Computed values

* SnSiO4 [P63mc]: SevenNet-0 (machine-learned potential) ΔE_f -2.04 eV/atom
* Ca3PbF8 [Cmmm], +1.5% biaxial strain in the (001) plane: HSE06@PBE calculated E_g^dir 6.367 eV
* GeScInSe4 [I-4m2]: revPBE calculated band gap E_g 0.00 eV
* O8 Sn3 Ti1 [Immm]: r²SCAN volume per atom 11.7 Å^3/atom
* Al2 Bi1 La1 O6 [P42/mcm]: PBE+D3(BJ) directionally averaged hole effective mass (harmonic mean) 1.232 m_0
* Bi2 O6 Pb1 Ru1 [Pmm2], under 8 GPa: r²SCAN calculated band gap E_g 0.00 eV
* Cr2 K1 O3 Rb1 [R-3m], under 3 GPa: r²SCAN volume per atom 20.3 Å^3/atom
* Co1 Mo1 Si1 [F-43m]: LDA density of states within about 0.2 eV of the Fermi energy 1.448 states/eV per atom, average Fermi velocity 1.870 10⁵ m/s, largest local magnetic moment (spin contribution) 0.001 μB
* iron (Fe) [I4/mmm], [001] axis strained uniaxially by +2.4%: MACE-MPA-0 (machine-learned potential) (remark: doubtful) E_strain 1.431 meV/atom, uniaxial stress (tension positive) 1.899 GPa
* Ge1 O4 Ti1 [F-43m], under biaxial strain of -1.5% in the (001) plane: B3LYP calculated band gap E_g 6.25 eV
* B4 P5 Sc1 [R3m]: PET-OMat-S (machine-learned potential) lowest optical-branch frequency at the BZ center (negative for an imaginary mode) -72.36 cm-1
* La-123 (Ba2LaCu3O7) [Pmmm]: r²SCAN volume per atom 13.8 Å^3/atom
* Cd2STe [P3m1], +3% biaxial strain in the (0001) plane: PBE+D4 (remark: without LO-TO splitting) highest optical phonon frequency at Γ 249 cm-1
* Mg3 O14 Pb3 Sb2 W1 [P321]: CHGNet 0.3.0 (machine-learned potential) volume per atom 15.7 Å^3/atom
* cubic YSn3: r²SCAN C44 28.70 GPa, VRH Poisson's ratio 0.371, longitudinal sound velocity v_l (polycrystalline) 3.483 km s⁻¹, polycrystalline transverse sound velocity 1.579 km s⁻¹, θ_D from elastic constants 179.2 K [measured: Debye temperature 210 K (calorimetric)]
* zinc-blende indium nitride, under 4.5 GPa: GGA-PBE lattice parameter along the a axis 4.994 Å, crystal density 6.869 g/cm^3, mean nearest-neighbour distance 2.163 Å, average distance from the In site to its 4 nearest neighbors 2.163 Å [measured: InN (3C, F-43m) at ambient pressure: a = 4.98 Å (298 K); InN (cubic, F-43m) at ambient pressure: density 6.97 g/cm³ (X-ray)]
* Al5 Mo1 [P6322]: GGA-PBE volume per atom 15.5 Å^3/atom [measured: volume 15.43 Å³/atom (diffraction)]
* Ag1 Ru3 [Pm-3m]: LDA (remark: doubtful) bulk modulus B 294 GPa
* Nb1 Si2 Ta1 [Pmm2]: AM05 (remark: doubtful: it includes the strain energy of another functional's geometry) ΔE_f -0.42 eV/atom
* CaAgCoAs2 [I-4m2], -2.25% biaxial strain in the (110) plane, other dimensions held: PET-OMat-S (machine-learned potential) (remark: not the ground state) E_strain 9.829 meV/atom, average in-plane stress (tensile positive) -3.871 GPa
* berlinite AlPO4 [P3221], +4.5% shear strain between [0001] and [11-20]: GGA-PBE (remark: doubtful) directionally averaged hole effective mass (harmonic mean) 3.572 m_0
* K4 O4 Pb1 [P-1]: PET-OMAD-S (machine-learned potential) volume per atom 20.7 Å^3/atom [measured: volume 20.79 Å³/atom (diffraction)]
* Ba2 O6 Pb1 Zr1 [P4/mmm], under biaxial strain of +0.5% in the (110) plane: vdW-DF-C09 volume per atom 15.5 Å^3/atom
* As4 Ga5 Sb1 [I-4m2]: PET-OMAD-S (machine-learned potential) bulk modulus B 59 GPa
* Mg1 O4 Sr3 [P4/mmm]: r²SCAN calculated band gap E_g 3.66 eV
* C1 Hf1 N1 Ti1 [R3m], [11-20] axis strained uniaxially by +1%: RPBE density of states within about 0.2 eV of the Fermi energy 0.311 states/eV per atom, average Fermi velocity 6.374 10⁵ m/s
* TaNbCo4 [P-6m2], +2.4% biaxial strain in the (0001) plane, other dimensions held: GGA-PBEsol density of states within about 0.4 eV of the Fermi energy 1.434 states/eV per atom, spin polarization P close to the Fermi level -11.94 %, E_strain 21.10 meV/atom, average in-plane stress (tensile positive) 12.30 GPa
* Mg1 Se4 Zn3 [Pmm2]: MACE-MPA-0 (machine-learned potential) bulk modulus B 53 GPa
* Al2 Ga1 N4 Sc1 [P3m1], under biaxial strain of -1.5% in the (0001) plane: GGA-PBEsol E_strain 6.081 meV/atom, average in-plane stress (tensile positive) -5.592 GPa
* ScInAl2N4 [P3m1]: r²SCAN calculated band gap E_g 1.96 eV
* AlB2-type TiB2 [P6/mmm]: r²SCAN ΔE_f -1.11 eV/atom [measured: formation enthalpy -323.9 kJ/mol]
* Re2 S3 Se5 W2 [P3m1]: PBE+D3(BJ) ΔE_f -0.46 eV/atom